Simulation summary

ordered Mg0.5Zn0.5Sc in No. 65 / r²SCAN / N(E) within ~0.4 eV of EF 0.849 states/eV per atom
Hf3TiC2Si2 in No. 156 / r2SCAN+rVV10 / E_form -0.87 eV atom⁻¹
AgGa2SbSe2 in No. 119 / PET-MAD-S 1.6 (machine-learned potential) / V/N 26.5 Å3/atom
Sr3PbS4 in Pm-3m / PET-OMAD-S (machine-learned potential) / E_form -1.80 eV atom⁻¹
BaAg2Ge2 in No. 139 / GGA-PBEsol / lowest zone-center optical phonon frequency (negative if imaginary) 46.83 cm^-1
zinc-blende SrO in F-43m / GGA-PBEsol / V/N 21.2 Å3/atom [experiment: SrO (Fm-3m): volume 17.01 Å³/atom (diffraction)]
CuGa2S4 in No. 82 / GGA-PBEsol / lowest zone-center optical phonon frequency (negative if imaginary) 103.0 cm^-1
Pt2ZrS4Te2 in No. 156 / r2SCAN+rVV10 / E_form -0.76 eV atom⁻¹